Simulation summary

Compound & Space group & measured & Functional & Remark & Heat of formation [eV atom⁻¹] \\
\hline
Zn$_{3}$MgCd$_{2}$Se$_{6}$ & P1, triclinic & - & r2SCAN+D3(BJ) & - & -0.89 \\
CuZnSr$_{2}$As$_{2}$ & P$\bar{6}$m2, hexagonal & - & PBEsol & - & -0.74 \\
Al$_{2}$Ni$_{4}$TiSc & P4/mmm, tetragonal & - & MACE-MPA-0 (machine-learned potential) & - & -0.63 \\
MgCuCaSi$_{2}$ & I$\bar{4}$m2, tetragonal & - & PET-MAD-S 1.6 (machine-learned potential) & - & -0.34 \\
Li$_{6}$Cl$_{2}$IBr$_{3}$ & P1, triclinic & - & PBEsol & - & -1.67 \\
PbSrP & P4/nmm, tetragonal & - & HSE06 & - & -0.74 \\
InKS & Cmcm, orthorhombic & - & PBEsol & - & -0.79 \\
GaPdY$_{2}$ & Amm2, orthorhombic & - & r2SCAN & - & -0.82 \\
Ca2O6ScTa & P4/mmm, no. 123 & - & PBEsol & - & -3.13 \\
Ga$_{2}$Mo$_{2}$LaC & P4/mmm, tetragonal & - & r2SCAN+SOC & - & -0.43 \\
ZnCo$_{4}$Cr$_{3}$ & R$\bar{3}$m, rhombohedral & - & BEEF-vdW & doubtful: it includes the strain energy of another functional's geometry & 0.13 \\
PdTeO3 & P21/m & - & r2SCAN+rVV10 & - & -0.85 \\
NbTaY$_{2}$O$_{8}$ & P2, monoclinic & - & SevenNet-0+D3(BJ) (machine-learned potential) & - & -3.26 \\
magnesium hexafluorozirconate & R$\bar{3}$, rhombohedral & - & TM & doubtful: it relaxed to a cell whose proportions differ from the given one's by over 8% & -3.74 \\
BeNaP & P6$_{3}$/mmc, hexagonal & - & LDA & - & -0.48 \\
GaNa$_{4}$I$_{2}$Cl$_{3}$ & Cm, monoclinic & - & PBEsol & - & -1.42 \\
ordered Ta$_{2}$Mo$_{0.5}$W$_{2.5}$ & P4/mmm, tetragonal & - & PBEsol & - & -0.10 \\
MgSnF6 & P312 & - & PBEsol+D3(BJ) & - & -2.91 \\
InCdBiBr2Cl4 & C2 & - & r2SCAN+SOC & - & -1.08 \\
Lu$_{4}$C$_{2}$SSe & P$\bar{6}$m2, hexagonal & - & HSE06 & - & -1.41 \\
Rh$_{2}$LaB$_{2}$O & I4/mmm, tetragonal & - & r2SCAN+D3(BJ)-ATM & - & -1.30 \\
TlSbF$_{4}$ & C2, monoclinic & - & PBEsol & - & -2.13 \\
PtZr$_{3}$S$_{4}$Se$_{4}$ & P3m1, trigonal & - & r2SCAN+D3(BJ) & - & -1.33 \\
NaCs2AsBr5Cl & I4mm & - & r2SCAN & - & -1.54 \\
Ag$_{2}$Au$_{4}$La & I4/mmm, tetragonal & - & PET-MAD-S 1.6 (machine-learned potential) & - & -0.47 \\
α2-trititanium aluminide & - & formation enthalpy -96 kJ/mol, or -0.25 eV/atom & LDA & - & -0.30 \\
TlHF$_{2}$ & R$\bar{3}$m, rhombohedral & - & PBEsol & - & -1.72 \\
HfZr4Cu & P4/mmm & - & optB88-vdW & doubtful: it includes the strain energy of another functional's geometry & -0.05 \\
MoTi$_{3}$C$_{2}$N$_{2}$ & Cmmm, orthorhombic & - & r2SCAN-L & - & -1.19 \\
Au$_{2}$GeSe$_{3}$ & Cc, monoclinic & - & PBEsol & - & -0.07 \\
Pd$_{3}$Ti$_{5}$ & P4/mmm, tetragonal & - & PET-OMat-S (machine-learned potential) & - & -0.46 \\
Pt$_{2}$NbGe$_{3}$ & Pm, monoclinic & - & PBEsol & - & -0.40 \\